First-principles data

1. elpasolite Rb2NaScF6: hybrid DFT (HSE06) average volume per atom 16 Å³ per atom
2. PdBi2 [I4/mmm]: DFT-PBE average volume per atom 25 Å³ per atom; vs measured: volume = 24.46 Å³/atom (diffraction)
3. Ba2BiO [I4/mcm]: DFT-PBE average volume per atom 34 Å³ per atom
4. TlBaTaSe4 [P21/m]: DFT-PBE average volume per atom 35 Å³ per atom
5. (Se6)(NH3)2 [P-1]: r²SCAN+D4 average volume per atom 18 Å³ per atom
6. Cs2LiBr3 [Pmmm]: r²SCAN+rVV10 average volume per atom 36 Å³ per atom
7. HfOsBe [P-62m]: DFT (r2SCAN) average volume per atom 14 Å³ per atom
8. Gd3LuS6 [Pmma]: r²SCAN+rVV10 average volume per atom 23 Å³ per atom
9. Mn2ScO5(OH) [Cm]: r²SCAN+rVV10 average volume per atom 9 Å³ per atom
10. Ra2AcBiO6 [Fm-3m]: DFT (r2SCAN) average volume per atom 18 Å³ per atom
11. BaCaSi [Pnma]: DFT (r2SCAN) average volume per atom 33 Å³ per atom
12. Ra2CeO4 [I4/mmm]: DFT (r2SCAN) average volume per atom 20 Å³ per atom
13. HgPt3O6 [Cmmm]: DFT (r2SCAN) average volume per atom 12 Å³ per atom
14. KAgO2 [Cmcm]: hybrid DFT (HSE06) average volume per atom 19 Å³ per atom
15. TiMnPt [P4/nmm]: DFT (r2SCAN) average volume per atom 15 Å³ per atom
16. TlCa2LuO5 [C2/m]: DFT (r2SCAN) average volume per atom 14 Å³ per atom
17. LiSmS2 [R-3m]: DFT-PBEsol average volume per atom 21 Å³ per atom
18. FeP2O4F4 [C2]: r²SCAN+U average volume per atom 15 Å³ per atom
19. Sb2O3 [P63]: DFT-PBE average volume per atom 38 Å³ per atom; vs measured: Sb2O3 (Fd-3m): volume = 17.17 Å³/atom (diffraction)
20. CsAlGeO4 [P31c]: DFT-PBE average volume per atom 18 Å³ per atom
21. Eu2Bi2Te2S3 [P-3m1]: r²SCAN+D3 average volume per atom 29 Å³ per atom
22. Li3MoBr6 [P-62m]: DFT (r2SCAN) average volume per atom 24 Å³ per atom
23. Bi2SnTe4 [R-3m]: HSEsol average volume per atom 33 Å³ per atom
24. Cs4CaMg3F12 [R-3m]: DFT (r2SCAN) average volume per atom 17 Å³ per atom; vs measured: volume = 16.65 Å³/atom (293 K, diffraction)
25. Au4P2S6 [P1]: optB86b-vdW average volume per atom 22 Å³ per atom
26. AlB2-type LuB2, spin polarization neglected: DFT (r2SCAN) average volume per atom 11 Å³ per atom; vs measured: LuB2 (P6/mmm): volume = 11.26 Å³/atom (diffraction)
27. Cr5Si3B [P63/mcm]: DFT-PBE average volume per atom 11 Å³ per atom
28. Li4Mn2Sb3 [Cc]: DFT (r2SCAN) average volume per atom 23 Å³ per atom
29. NaZnSb [P4/nmm]: DFT (r2SCAN) average volume per atom 24 Å³ per atom; vs measured: volume = 24.61 Å³/atom (diffraction)
30. EuScNbB6 [P6mm]: DFT (r2SCAN) average volume per atom 11 Å³ per atom
31. SbF3 [P63]: r²SCAN+D3 average volume per atom 17 Å³ per atom; vs measured: SbF3 (Ama2): volume = 16.76 Å³/atom (diffraction)
32. NaMnF3 [Pnma]: r²SCAN+U+rVV10 average volume per atom 12 Å³ per atom; vs measured: volume = 12.76 Å³/atom (diffraction)